First-principles data

Sn2PtS4Se2 (space group C2/m) (-0.5% biaxial strain in the (100) plane) was studied in evGW@r2SCAN, where its calculated band gap equals 1.6 eV.

Within HSE06, ScCdNi4 (space group F-43m) (+1% uniaxial strain along [001]) is found to have a calculated band gap of 0.0 eV.

Within PBEsol, Mg3Hf2TiZr3Pd3 (space group Cmm2) (remark: doubtful: it relaxed to a cell whose proportions differ from the given one's by over 8%) is found to have a density of states within about 0.4 eV of the Fermi energy of 0.624 states/eV per atom, a Hill shear modulus of 43.35 GPa, a Young's modulus (Voigt–Reuss–Hill average) of 112.8 GPa, a highest phonon frequency at q = 0 for the cell used in the calculation of 266.1 cm⁻¹, an energy relative to the composition-weighted average of MgHfZrPd and MgTiZrPd in their P4mm forms of 7.755 meV per atom and a ν (Hill average) of 0.302.

Within HSE06, KNa2AuSe2 (space group Pnnm) (remark: doubtful) is found to have a hole effective mass (harmonic mean over directions) of 1.283 mₑ.

YAlCO (space group R-3m) was studied in HSEsol, where its calculated band gap equals 1.3 eV.

Within PET-OMat-S (machine-learned potential), PbCdSn2Se4 (space group C2/m) is found to have a wavenumber of the lowest-lying optical phonon at the Brillouin zone centre (negative if imaginary) of 24.58 cm⁻¹.

Tl2ZrCl4I2 (space group C2/m) was studied in PBEsol, where its polycrystalline transverse sound velocity equals 0.963 km s⁻¹ and its θ_D^el equals 101.7 K.

Within PBEsol, Pb3HgSTe3 (space group R3m) (remark: without LO-TO splitting) is found to have a highest phonon wavenumber at q = 0 (without LO–TO splitting) of 181 cm⁻¹.

ordered Ga0.25Al0.75N (space group C2/m) was studied in HSE06, where its ΔE_f equals -1.0 eV/atom.

SnHfSi2O8 (space group P2/m) (at the lattice parameters of SnGeSi2O8) was studied in r2SCAN, where its mean nearest-neighbour (NN) spacing equals 1.788 Å and its mean bond length between the Hf site and its 6 nearest neighbours equals 2.006 Å.

Ba2Bi3 (space group C2/m) was studied in PET-MAD-S 1.6 (machine-learned potential), where its cell volume per atom equals 39 Å^3/atom. As measured, Ba2Bi3 (Immm) has a volume of 38.43 Å³/atom (293 K, diffraction).

Within HSE12s, wurtzite beryllium sulfide (space group P63mc) (at a pressure of 16 GPa) is found to have a calculated smallest direct gap of 6.305 eV.

MgTiTeO6 (space group P312) was studied in r2SCAN, where its Hill shear modulus equals 67.25 GPa, its Young's modulus (Voigt–Reuss–Hill average) equals 172.1 GPa, its c11 equals 290.4 GPa, its c12 equals 132.2 GPa and its c13 equals 60.27 GPa.

Within HSE06, InGa3PSb3 (space group Pmm2) (at the lattice parameters of InAl3PSb3) is found to have a calculated smallest direct gap of 0.522 eV.

Within HSE06, Ti2Ru3Al (space group P4/mmm) is found to have a ΔE_f of -1.0 eV/atom.

cinnabar-type mercury(II) oxide ((11-20) in-plane biaxial strain of +4.5%, no out-of-plane cell relaxation) was studied in BLYP+D3(BJ), where its elastic strain energy equals 15.79 meV per atom and its average in-plane stress (tensile positive) equals 2.883 GPa.

Within PBEsol, In4BSb5 (space group R3m) is found to have a θ_D^el of 199.7 K.

Within RPA@r2SCAN, Ta2Au (space group Fmmm) is found to have a ΔE_f of -0.1 eV/atom.

Ni2C (space group I4/mcm) was studied in PBEsol (remark: without LO-TO splitting), where its highest phonon wavenumber at q = 0 (without LO–TO splitting) equals 404 cm⁻¹.

Ru2Ga2Ge (space group P-3m1) was studied in PBEsol, where its room-temperature resistivity equals 26 micro-ohm cm.

GaAlAsSb (space group P3m1) (at a pressure of 8 GPa) was studied in TPSSh, where its calculated smallest direct gap equals 1.199 eV.

WMoSSe3 (space group P3m1) was studied in LAK, where its calculated smallest direct gap equals 1.008 eV.

ordered Zn0.5Cd0.5O (space group P4/mmm) was studied in r2SCAN+D4, where its density of states within about 0.2 eV of the Fermi energy equals 0.052 states/eV per atom.

In4BAs5 (space group R3m) was studied in r2SCAN, where its ΔE_f equals -0.1 eV/atom.